Simulation summary

Crystal  Space group  System  Theory  Remark  Result  measured
2H-SiC  P63mc  at 6 GPa  DFT-PBEsol  -  relative volume change -2.521 %  -
Ta  Im-3m  -  DFT-PBEsol  -  electronic density of states near the Fermi level (within about 0.2 eV) 1.302 states/eV per atom; average Fermi velocity 6.134 10⁵ m/s  -
Na₂Te  Fm3̄m  under biaxial strain of -2.4% in the (001) plane, other dimensions fixed  PET-OMat-S (machine-learned potential)  -  strain energy E_s 5.489 meV atom⁻¹; mean in-plane normal stress in the tension-positive convention -1.178 GPa  -
spinel Rh₂MgO₄  Fd3̄m  -  GLLB-SC  -  effective mass of electrons 0.76 m₀  -
WGeV  I4mm  -  DFT-r2SCAN  -  average volume per atom 14 Å³/atom  -
GaP  -  (001) in-plane biaxial strain of -2.4%  revPBE  -  effective mass of electrons 0.32 m₀  GaP (F-43m): electron mass = 0.25 m_e (n-type, cyclotron mass, B along [100], pulsed-field cyclotron resonance)
TiZrC₂  P4/mmm  -  PET-OMAD-S (machine-learned potential)  -  bulk elastic modulus 224 GPa  -
AlGaP₂  P3m1  [0001] axis strained uniaxially by +1%  PET-OMat-S (machine-learned potential)  -  average volume per atom 21 Å³/atom  -
Zn₂STe  P4̄m2  (001) in-plane biaxial strain of +1.2%  DFT-PBEsol  -  average volume per atom 24 Å³/atom  -
delta-Ni₂Al₃  P3̄m1  [0001] axis strained uniaxially by +3%  LDA (VWN)  -  electronic density of states near the Fermi level (within about 0.2 eV) 0.264 states/eV per atom  -
zinc-blende BeS  -  12 GPa  HSE06@PBE  -  theoretical VBM–CBM gap 3.8 eV  BeS (F-43m) at ambient pressure: band gap = 5.5 eV
L12 Pd₃Sc  Pm3̄m  -  DFT-PBEsol  -  average volume per atom 15 Å³/atom  volume = 15.50 Å³/atom (diffraction)
CdMg₃O₄  Pm3̄m  -  PET-OMAD-S (machine-learned potential)  -  modulus of rigidity (Hill average) 88.65 GPa; polycrystalline Young's modulus (Hill) 222.9 GPa; maximum phonon frequency at Γ (simulation cell) 558.6 cm^-1; E_mix (ref. CdO and MgO, both Fm3̄m) 116.6 meV atom⁻¹; isotropic Poisson ratio (VRH) 0.257; polycrystalline longitudinal sound velocity 7.463 km s⁻¹  -
cubic ZnS  -  (001) in-plane biaxial strain of -1.2%  DFT-PBEsol  -  theoretical smallest direct gap 2.101 eV  unstrained ZnS (sphalerite, F-43m): band gap = 3.6 eV
CdLiAs  F4̄3m  constrained to the LiZnAs lattice  PBEsol+D3  -  effective mass of electrons 0.06 m₀  -
CdO  Fm3̄m  -  DFT-PBEsol  -  bulk elastic modulus 146 GPa  bulk modulus = 148 GPa (halite, static compression)
SrZn5  P6/mmm  -  DFT-r2SCAN  -  room-temperature resistivity 15 micro-ohm cm  -
wurtzite BAs  -  -  revPBE+D3(BJ)  -  average volume per atom 13 Å³/atom  BAs (F-43m): volume = 13.63 Å³/atom (diffraction)
Al₄NiCo₃  Im3̄m  -  revTPSS  -  magnetic moment per atom 0.1 Bohr magnetons per atom  -
NbP  I4₁md  -  PET-OMAD-S (machine-learned potential)  without LO-TO splitting  highest-frequency Γ mode without LO–TO splitting 373 cm^-1  highest zone-centre phonon = 391 cm⁻¹ (single crystal, Raman at room temperature)
AuRu  P6̄m2  -  DFT-r2SCAN  -  minimum optical phonon frequency ω_min at the Γ point (imaginary modes negative) 95.13 cm^-1  -
cubic BaF2  Fm-3m  -  GLLB-SC  -  hole effective mass (harmonic mean over directions) 7.281 m₀  -
GeSiC2  R3m  +2.4% biaxial strain in the (0001) plane  PBEsol on HSE06 bands+SOC  -  orientation-averaged electron mobility at 300 K 570.3 cm²/(V s); 300 K electron mobility averaged within the strain plane 503.6 cm²/(V s)  -
Ca₄TeS₃  Pm3̄m  -  DFT-PBE  -  ε_s 17  -